DFT results

GGA-PBE gives AuCd2CuPb2 [F222, no. 22] a longest Pb–neighbour distance in the first coordination sphere of 3.873 Å.
r2SCAN meta-GGA gives Li3Ni3O8Te [R-3m, no. 166] ((0001)-plane biaxial strain: -2.4%) a net magnetization of 0.33 Bohr magnetons per atom.
GGA-PBE predicts that a two-dimensional structure of AgBiP2Se6 (+3% equibiaxial in-plane strain) has an average nearest-neighbor distance ⟨d_NN⟩ of 2.373 Å, a z_max − z_min of the atomic positions of 3.519 Å, a shortest center-to-vertex distance in the Se coordination polyhedron of 2.220 Å and a longest Se–neighbour distance in the first coordination sphere of 2.221 Å.
r2SCAN meta-GGA predicts that B2 NiAl [Pm-3m] has an atomic volume of 11.7 Å³ per atom. In the lab, it shows a volume of 11.96 Å³/atom (diffraction).
GGA-PBEsol predicts that K3TiF7 [P4/mbm] (remark: doubtful) has an orientationally averaged effective hole mass (harmonic average) of 6.438 m_e.
GGA-PBE gives O3PbTi [I4/mcm, no. 140] (P = 4 GPa) an atomic volume of 12.2 Å³ per atom. In experiments on O3PbTi (P4mm) at ambient pressure, the volume is 12.62 Å³/atom (298 K, diffraction).
PET-MAD-S 1.6 (machine-learned potential) predicts that MgPbSSe [Pmm2, no. 25] has an atomic volume of 26.2 Å³ per atom.
PBE+D3(BJ) gives W3ZrS4Se4 [P-6m2] a cell parameter a of 3.278 Å, a c lattice constant of 25.04 Å, a density ρ of 7.745 g/cm³, an average nearest-neighbor distance ⟨d_NN⟩ of 2.512 Å, a shortest center-to-vertex distance in the W coordination polyhedron of 2.435 Å and a longest W–neighbour distance in the first coordination sphere of 2.535 Å.